Computed values

Formula & Space group & Method & Volume [Å³/atom] & measured \\
\hline
RbCrI3 & C2/m & PET-OMat-S (machine-learned potential) & 40.4 & RbCrI3 (C2): volume 37.65 Å³/atom (diffraction) \\
La1 Rh1 Sn2 & No. 63 & r2SCAN+D3(BJ)-ATM & 24.6 & - \\
Ag1 Co8 Cu1 Nb4 W2 & No. 69 & r²SCAN & 13.1 & - \\
Y3Sn3Ge & Cmcm & r²SCAN & 26.3 & - \\
In5N2As2Sb & Cm & r²SCAN & 23.4 & - \\
As1 Cs1 P1 Ru2 & No. 63 & GGA-PBEsol & 22.9 & - \\
Al3 Ti4 & No. 65 & GGA-PBEsol & 15.9 & - \\
Al1 Ga1 Hg1 Se2 & No. 12 & DFT-LDA & 25.2 & - \\
Nd1 P1 & No. 225 & r²SCAN & 25.6 & volume 25.18 Å³/atom (diffraction) \\
Al1 Ga1 O3 & No. 169 & r²SCAN & 12.8 & - \\
Ti2SnO6 & P-31m & r2SCAN+D3(BJ)-ATM & 10.7 & - \\
Bi1 Ca1 Li1 & No. 62 & PET-OMAD-S (machine-learned potential) & 25.2 & - \\
BaPbZr2O6 & Imm2 & GGA-PBEsol & 14.5 & - \\
Nb1 S6 Se2 W3 & No. 38 & r2SCAN+D3(BJ) & 18.9 & - \\
Ge2 Si2 Ti5 W1 & No. 65 & r2SCAN+SOC & 15.3 & - \\
Cd1 Ge2 Mn2 Re1 & No. 66 & GGA-PBEsol & 16.4 & - \\
Co1 Ni3 & No. 139 & EAM (force field) & 11.0 & - \\
Al7 Co2 Cu2 Ni3 & No. 38 & GGA-PBEsol & 11.9 & - \\
O5 P1 Ru2 & No. 141 & GGA-PBEsol & 11.3 & - \\
HfB & Cmcm & r²SCAN & 12.9 & - \\
ReO3-type UO3 & - & MACE-MPA-0 (machine-learned potential) & 18.3 & volume 17.82 Å³/atom (diffraction) \\
Au2 Ga5 & No. 15 & GGA-PBEsol & 17.4 & - \\
Cl6 Li1 Rb1 Sn1 & No. 149 & r2SCAN+D3(BJ) & 29.2 & - \\
In1 Mg1 Ni1 Rh1 & No. 216 & PET-OMat-S (machine-learned potential) & 15.5 & - \\